Simulation summary

| Crystal | Space group | System | experimental value | Functional | Atomic volume [Å^3/atom] |
|---|---|---|---|---|---|
| Fe3Co2Pd | P4/mmm | - | - | DFT-PBEsol | 12 |
| Zr5Al2C3 | R-3m | (0001)-plane biaxial strain: -3% | - | SevenNet-l3i5 (machine-learned potential) | 16 |
| rock salt scandium nitride | - | - | volume 10.94 Å³/atom (diffraction) | WC | 11 |
| LaAl2Ge2 | P-3m1 | -1.5% biaxial strain in the (0001) plane | unstrained LaAl2Ge2 (P-3m1): volume 22.43 Å³/atom (diffraction) | DFT-PBE | 23 |